DFT results

According to DFT-PBE, tetragonal PtAl₂ (I4/mmm) has a density of states within about 0.2 eV of the Fermi level of 0.241 states/eV per atom, a mean Fermi velocity of 9.672 10⁵ m/s, a shear modulus (Hill average) of 45.26 GPa, a Young's modulus (Hill average) of 123.0 GPa, an elastic constant C11 of 166.4 GPa and an elastic constant C12 of 155.0 GPa.
At the HSE03 level, rhombohedral Sc₂InAlO₆ (R3) shows a calculated band gap of 4.97 eV.
At the PBE+D3(BJ) level, InAl3N4 (Cm) (-0.5% uniaxial strain along [001]) shows a mean electron mass of 0.25 electron masses.
At the PET-OMat-S (machine-learned potential) level, trigonal Ti₃Ta₃Al₂C₄ (P3̄m1) shows a shear modulus (Hill average) of 126.2 GPa, a Young's modulus (Hill average) of 306.0 GPa, an elastic constant C11 of 341.8 GPa, an elastic constant C12 of 88.47 GPa, an elastic constant C13 of 102.5 GPa and an elastic constant C33 of 323.1 GPa.
According to DFT (LDA), a 2D sheet of ReSeTe has a calculated band gap of 0.00 eV.
At the HSE06@PBE level, trigonal Hg₃Zn₂CdS₃Se₃ (P31m) shows a calculated band gap of 1.08 eV.
According to DFT-PBEsol, CaZrIr6Si4 (P6/mmm) has a density of states within about 0.4 eV of the Fermi level of 0.344 states/eV per atom.
According to PBE0, rhombohedral AgBiO₂ (R3̄m) has a calculated band gap of 2.51 eV.
At the DFT-PBEsol level, MgZn3O4 (Amm2) (-0.8% uniaxial strain along [010]) shows a volume of 11.8 Å³ per atom.
At the revPBE+D3(BJ) level, hexagonal Ba₂Ag₂CS (P6̄m2) shows an energy of formation of -0.09 eV per atom.
According to PBE+D3(BJ), trigonal In₂Ga₆TeSe₇ (P3m1) (sheared by +3.6% between the [11̄00] and [0001] axes) has a calculated band gap of 0.39 eV.
At the MEAM (force field) level, orthorhombic MnCoNi₂ (Pmmm) (uniaxially strained by -4.5% along [001]) shows an energy relative to the unstrained cell of 17.21 meV/atom and a uniaxial stress, positive in tension of -11.71 GPa.
At the vdW-DF2 level, B11 TiAg (P4/nmm) (under 3 GPa) (remark: doubtful) shows a density of states within about 0.2 eV of the Fermi level of 0.544 states/eV per atom and a mean Fermi velocity of 3.319 10⁵ m/s.
According to DFT-PBEsol, TiTaNb2Ru4 (Amm2) has a density of states within about 0.2 eV of the Fermi level of 0.933 states/eV per atom.
According to SevenNet-l3i5 (machine-learned potential), L21 LuAu₂In ((001) plane strained biaxially by -3%) has a volume of 20.5 Å³ per atom. In experiments on unstrained LuAu2In (Fm-3m), the volume is 19.84 Å³/atom (diffraction).
At the SevenNet-l3i5 (machine-learned potential) level, Pb3ZrTi2O9 (P4mm) (-0.75% biaxial strain in the (001) plane) shows a volume of 14.6 Å³ per atom.
At the DFT-PBEsol level, orthorhombic CrMnO₄ (Cmmm) shows a density of states within about 0.2 eV of the Fermi level of 0.355 states/eV per atom, a spin polarisation near the Fermi level of -67.99 % and a largest spin moment on one atom of 2.147 μB.
At the DFT (LDA) level, orthorhombic InBr (Cmcm) shows a lowest optical phonon at the zone centre (negative if imaginary) of 24.60 cm⁻¹.
At the DFT-PBEsol level, rhombohedral BaRu₃O₆ (R3m) (remark: doubtful: the cell's symmetry or starting geometry may have kept it from a lower structure) shows an energy of formation of -1.03 eV per atom.
At the PET-OMAD-S (machine-learned potential) level, Ga5AlN5P (P3m1) (+1.5% biaxial strain in the (0001) plane) shows an energy relative to the unstrained cell of 5.631 meV/atom and a mean in-plane stress, positive in tension of 4.689 GPa.
According to DFT-PBEsol, tetragonal YInN₂ (P4/mmm) ((001) plane strained biaxially by +2%, remaining dimensions unchanged) has a density of states at the Fermi level of 0.036 states/eV per atom, an energy relative to the unstrained cell of 12.13 meV/atom and a mean in-plane stress, positive in tension of 6.967 GPa.
At the DFT-r2SCAN level, Th2Sb2TeSe (P21/m) (at 3 GPa) shows a lattice constant a of 8.662 Å, a lattice constant b of 4.306 Å, a lattice constant c of 8.873 Å, a density of 9.174 g/cm³, a mean distance to the nearest neighbour of 3.091 Å and a mean distance from the Te site to its 5 nearest neighbours of 3.236 Å.
At the DFT (LDA) level, InFe3O6 (R3) (+3% biaxial strain in the (0001) plane, other dimensions held) shows a largest spin moment on one atom of 3.841 μB.
At the AM05 level, a 2D sheet of CoTe₂ shows a work function of 4.71 eV.